HSE06 hybrid DFT predicts that AlGa2InSb4 (space group P-42m, no. 111) ((001) biaxial strain, ε∥ = +2%, ε⊥ = 0) has a computed energy gap of 0.44 eV.
LC-ωPBE+SOC gives In2Al5Sb4As3 (space group R3m) (at 2 GPa) a cell volume per atom of 26.1 A^3/atom.
HSE06 hybrid DFT predicts that AuLuTe2 (space group R-3m, no. 166) has a computed smallest direct gap of 2.238 eV.
optB88-vdW predicts that MgCN2 (space group I-42d) has a cell volume per atom of 13.8 A^3/atom.
HSE06 hybrid DFT predicts that BaIrNiO6Sr (space group F-43m, no. 216) has a computed energy gap of 1.72 eV.
HSE06 hybrid DFT gives GeO4Sn (space group Pmmm, no. 47) (remark: without LO-TO splitting) a maximum zone-center phonon frequency (no LO-TO splitting) of 874 1/cm.
PET-MAD-S 1.6+D3(BJ) (machine-learned potential) gives K2RbS6Sc3 (space group Cm, no. 8) a bulk modulus B0 of 52 GPa.
revTPSS predicts that H6LuRh (space group R-3m, no. 166) (remark: doubtful: the result may have an error that comes from the set-up or the analysis) has a harmonic average of the effective mass of holes over crystal directions of 0.212 mₑ.
HISS gives ScCuAg (space group I4mm) a DOS within ~0.2 eV of EF of 0.310 states/eV per atom and an average band velocity magnitude at EF of 6.315 10⁵ m/s.
DFT-LDA gives Cl6CsMoNa (space group P312, no. 149) ((0001)-plane biaxial strain: -2.4%) a DOS within ~0.2 eV of EF of 0.805 states/eV per atom, a spin polarization near the Fermi level of 100 % and a highest spin moment of any atom of 1.821 μB.
LDA+SOC gives TaVCN (space group Imm2) a DOS within ~0.2 eV of EF of 0.716 states/eV per atom and an average band velocity magnitude at EF of 2.437 10⁵ m/s.
r2SCAN meta-GGA gives Mo5W (space group P4/mmm) a ρph(300 K) in the ab plane of 6.048 μΩ-cm, a phonon-induced electrical resistivity in the c direction at 300 K of 6.375 μΩ-cm, a λe-ph of 0.394 and a 300 K electron mean free path of 12.74 nm.
DFT (PBEsol) predicts that ScBiO3 (space group R-3) has a lowest optical phonon frequency at Γ (imaginary shown as negative) of 94.76 1/cm, a mean κ_lat (T = 300 K) of 2.799 W m⁻¹ K⁻¹, a 300 K lattice thermal conductivity (LTC) transverse to the c axis of 3.000 W m⁻¹ K⁻¹, a lattice thermal conductivity in the c direction at 300 K of 2.398 W m⁻¹ K⁻¹ and a direction-averaged lattice contribution to the thermal conductivity at 300 K with every element isotopically pure of 2.800 W m⁻¹ K⁻¹.
DFT (PBEsol) gives Cs3RbS2 (space group P-4m2, no. 115) (remark: without LO-TO splitting) a maximum zone-center phonon frequency (no LO-TO splitting) of 176 1/cm.
r2SCAN+D3(BJ)-ATM+SOC gives In2Ga3Sb3As2 (space group R3m) (remark: doubtful: so small a gap may close between the k-points) a computed energy gap of 0.02 eV.
DFT (PBEsol) gives Sn4GeSi3 (space group R3m) (+4.5% shear strain between [1-100] and [0001]) (remark: without LO-TO splitting) a maximum zone-center phonon frequency (no LO-TO splitting) of 432 1/cm.
SCAN+rVV10 gives Zr2O (space group Pnnm) a cell volume per atom of 15.7 A^3/atom.
PET-OMAD-S (machine-learned potential) gives A15 AuNb3 a bulk modulus B0 of 178 GPa.
HISS gives AtCl2Li3 (space group Imm2, no. 44) ((001)-plane biaxial strain: +2.4%) a computed smallest direct gap of 4.742 eV.
MGGAC predicts that Be3HgTe4 (space group P-43m, no. 215) ((110)-plane biaxial strain: -1.5%) has a computed smallest direct gap of 1.758 eV.
r2SCAN meta-GGA predicts that Pd2Si (dipalladium silicide) (space group P4/nmm, no. 129) has a cell volume per atom of 14.6 A^3/atom. Measurements on Pd2Si (P-62m) find a volume of 13.94 Å³/atom (diffraction).
SCAN gives rhombohedral KNbO3 (space group R3m) (+0.5% uniaxial strain along [1-100]) (remark: doubtful: the cells may differ in a second way, such as a distortion that only some of them made, so their differences needn't come from the stated change) a computed energy gap of 2.70 eV.
PBEsol+DMFT predicts that Ba2CuS3 (space group Immm, no. 71) has a highest long-lived on-site d-electron moment in the paramagnetic (PM) phase of 0.034 μB, a max. d-shell μ_inst of 0.475 μB and a quasiparticle mass renormalization of 1.016.
AM05 predicts that La4O4BrClI2 (space group I4mm) (remark: doubtful: it relaxed to a cell whose proportions differ from the given one's by over 8%) has a me* of 0.98 mₑ.
r2SCAN+rVV10 predicts that Ba2GeSe6Si (space group C2, no. 5) has a me* of 0.48 mₑ.
r2SCAN meta-GGA gives Al3V2 (space group P4/m, no. 83) a room-temperature resistivity of 36.4 μΩ-cm.
optB88-vdW predicts that NbOSc3 (space group Pm-3m, no. 221) has a cell volume per atom of 17.2 A^3/atom.
PBEsol+SOC predicts that AlTiZr2 (space group P4/mmm, no. 123) has a DOS within ~0.2 eV of EF of 1.100 states/eV per atom and an average band velocity magnitude at EF of 3.193 10⁵ m/s.
HSE06 hybrid DFT predicts that Al4CN2O (space group I-42m, no. 121) (at 3 gigapascals) has a computed energy gap of 3.05 eV.
DFT-LDA predicts that Bi3AlS6 (space group R3m) has a me* of 0.21 mₑ.
DFT (PBEsol) predicts that BeCd2Te4Zn (space group R3m, no. 160) (remark: doubtful) has an ε(0) of 11.3.
r2SCAN meta-GGA predicts that GeTa (space group I41/amd, no. 141) has a basal-plane ρλ of 7.996 10⁻¹⁶ Ω m² and a ρλ figure of merit for c-axis transport of 8.750 10⁻¹⁶ Ω m².